Computed values

Calculations on Mg$_{2}$CdHg$_{2}$Te$_{5}$ in I$\bar{4}$m2 ((110) plane strained biaxially by +3%, remaining dimensions unchanged) with DFT-LDA yield an electron effective mass of 0.04 m_e.

With HSE06@PBE, we obtain for MgZn2Se3 in Imm2 (+4.5% uniaxial strain along [001], other dimensions held) a calculated band gap of 2.41 eV.

Calculations on rutile GeO2 in P42/mnm (started as rutile) with GGA-PBE yield an energy relative to the Pbcn structure of -37.10 meV/atom.

Calculations on Mg$_{3}$Cd$_{3}$S$_{5}$Se in P3m1 with GGA-PBE yield a bulk modulus of 53 GPa.

Calculations on Sc$_{3}$In$_{2}$N$_{5}$ in R$\bar{3}$m ((0001) plane strained biaxially by +1.6%, remaining dimensions unchanged) with GGA-PBEsol yield a mean distance to the nearest neighbour of 2.286 Å, a shortest distance from In to its first shell of neighbours of 2.329 Å and a longest distance from In to its first shell of neighbours of 2.332 Å.

Experimentally, unstrained Cd2As2O7 (C2/m) has a volume of 13.55 Å³/atom (293 K, diffraction). With PET-MAD-S 1.6 (machine-learned potential), we obtain for thortveitite-type Cd2As2O7 in C2/m (+0.75% biaxial strain in the (001) plane) a volume of 13.8 Å³/atom.

With GGA-PBEsol, we obtain for AuFeMn2O6 in R3 a magnetic moment of 0.10 μB/atom.

With PET-OMat-S (machine-learned potential), we obtain for Ba$_{2}$AlTaSe$_{6}$ in P4/mmm an elastic constant C44 of 26.90 GPa.

Calculations on rhombohedral Sb in R-3m (-2.25% uniaxial strain along [1-100]) with SevenNet-l3i5 (machine-learned potential) yield a lowest optical phonon at the zone centre (negative if imaginary) of 94.98 cm⁻¹.

Calculations on RbCuTiN$_{2}$ in P$\bar{4}$m2 (-3% strain applied along the [100] axis) with r²SCAN yield a volume of 16.5 Å³/atom.

With MEAM (force field), we obtain for MnFeCo$_{2}$Ni$_{4}$ in C2/m (remark: without LO-TO splitting) a highest zone-center phonon of 310 cm-1.

With RPBE, we obtain for Hf$_{2}$ZrSnO$_{8}$ in Pmm2 an electron effective mass of 0.53 m_e.

With GGA-PBE, we obtain for NbGa2 in P6222 a density of states within about 0.2 eV of the Fermi level of 0.712 states/eV per atom.

Calculations on a two-dimensional structure of WSeS (uniaxially strained by +2.25% along a shortest lattice vector, transverse dimensions unchanged) with HSE06@PBE (remark: doubtful) yield an electron affinity of 3.44 eV.

Calculations on Ga4TeSe2S in P3m1 (-2.4% biaxial strain in the (0001) plane) with PBE+D3(BJ) yield a strain normal to the (0001) plane of 1.471 %.

Calculations on NaAgSe in I4/mmm with GGA-PBE yield an electron effective mass of 0.35 m_e.

With GGA-PBEsol, we obtain for Sn2NbTiO6 in I4mm a volume of 12.9 Å³/atom.

With GGA-PBEsol, we obtain for Hf$_{2}$SiGe in Pmmm a calculated band gap of 0.00 eV.

With r²SCAN, we obtain for VRh$_{2}$Sn in I4/mmm ((001) plane strained biaxially by +1%, remaining dimensions unchanged) a density of states within about 0.2 eV of the Fermi level of 0.684 states/eV per atom, a mean Fermi velocity of 3.147 10⁵ m/s, a spin polarisation near the Fermi level of 59.41 %, a largest spin moment on one atom of 1.774 μB, an energy relative to the unstrained cell of 3.553 meV/atom and a mean in-plane stress, positive in tension of 3.798 GPa.

With TPSS, we obtain for CuInO$_{2}$ in P4mm (pressurized to 16 GPa) a calculated band gap of 0.00 eV.

With GGA-PBEsol, we obtain for perovskite TiFeO$_{3}$ in Pnma (+2% biaxial strain parallel to (100)) (remark: not the ground state) a longest distance from O to its first shell of neighbours of 2.054 Å and a strain normal to the (100) plane of -1.882 %.

With revPBE, we obtain for NiV$_{2}$S$_{4}$ in C2/m a formation energy of -0.76 eV/atom.

Calculations on GeSi$_{5}$N$_{8}$ in I$\bar{4}$ (+2.25% biaxial strain parallel to (100)) with GFN1-xTB (tight binding) yield an energy relative to the unstrained cell of 9.296 meV/atom and a mean in-plane stress, positive in tension of 6.167 GPa.

Calculations on In3GaO6 in R3 (+3.6% shear strain between [0001] and [11-20]) with HSE06@PBE yield a calculated smallest direct gap of 2.681 eV.